Computed values

DFT (PBE) gives tetragonal K4OI2 (I4/mmm) an average volume per atom of 36.4 A^3/atom.
DFT (PBEsol) predicts that monoclinic NbRuSr2O6 (C2/m) (+1% strain applied along the [010] axis) has an average volume per atom of 12.4 A^3/atom.
DFT (PBE) predicts that tetragonal nickel(II) sulfide (P42/mmc) has an average volume per atom of 16.0 A^3/atom. Measurements on NiS (R3m) find a volume of 13.96 Å³/atom (diffraction).
PET-OMat-S (machine-learned potential) predicts that AgInOS (P3m1) (at 1 GPa) has an average volume per atom of 19.9 A^3/atom.